PbSnK₄Se₂Te₂ (space group #6) by DFT (PBEsol) (remark: without LO-TO splitting) => top optical phonon 214 cm-1
PtPdCr₆N₂ (space group #225), +6.75% shear strain between [001] and [110] by SevenNet-l3i5 (machine-learned potential) (remark: without LO-TO splitting) => top optical phonon 578 cm-1
Ca2AuSb (space group Fm-3m) by r2SCAN meta-GGA => volume 26 Å³/atom
MgGeSb₂O₈ (space group #12) by r2SCAN+D3(BJ)-ATM => volume 12 Å³/atom
Ag₂K₂SeTe (space group #187) by r2SCAN0 => theoretical band gap 1.7 eV
In2MnSnS4 (space group I-42m) by PBEsol+U => net moment 0.0 μB/atom
Ir₃Nb₂Mg (space group #123) by HSE06 hybrid DFT => density of states within about 0.2 eV of the Fermi level 0.603 states/eV per atom, shear modulus (Hill average) 60.78 GPa, Young's modulus (Hill average) 166.6 GPa, elastic constant C11 253.5 GPa, elastic constant C12 227.6 GPa, elastic constant C13 165.3 GPa
PtRbO₆Cl (space group #149), -1% uniaxial strain along [0001] by r2SCAN+rVV10 => theoretical band gap 2.2 eV
B₄As₃P (space group #215) by PET-OMat-S (machine-learned potential) => mean lattice thermal conductivity at 300 K 303.2 W/(m K), mean lattice thermal conductivity at 300 K with a single isotope of each element 318.5 W/(m K)
PtHgCl₆ (space group #12) by r2SCAN+D3(BJ) => theoretical smallest direct gap 1.592 eV
Al₃GaN₃As (space group #6) by DFT-LDA => density of states within about 0.2 eV of the Fermi level 0.072 states/eV per atom
wurtzite InN, -1.6% uniaxial strain along [11-20] by r2SCAN meta-GGA => volume 15 Å³/atom; vs observed: unstrained InN (P63mc): volume 15.39 Å³/atom (diffraction)